HgBeS2 (100) (space group Pna21, no. 33), 12.8 Å thick film
functional: DFT-HSE06
theoretical band-gap energy: 2.7 eV

Mg6Si2SO (space group C2/m, no. 12)
functional: DFT-r2SCAN
theoretical band-gap energy: 0.2 eV

TaSc6O12 (11-20) (space group R-3, no. 148), 9.2 Å thick film
functional: GAM
theoretical band-gap energy: 3.2 eV

AgZr4Hf (space group P4/mmm, no. 123)
functional: HISS
theoretical band-gap energy: 0.0 eV

Cd2La2AgKF12 (space group P-6, no. 174)
functional: RS-DDH
theoretical band-gap energy: 6.5 eV

Sc6BiSe3 (space group P21/m), (100) surface, 10.0 Å film
functional: HSE12s
theoretical band-gap energy: 0.0 eV

cubic BaF2 (110) (space group Fm-3m, no. 225), 4.3 Å thick film
functional: DFT-HSE06
theoretical band-gap energy: 7.5 eV
experimental value: bulk BaF2 (Fm-3m): band gap = 10.5 eV

WRu6Al5 (space group Cmmm), (010) surface, 12.7 Å film
functional: DFT-HSE06
theoretical band-gap energy: 0.0 eV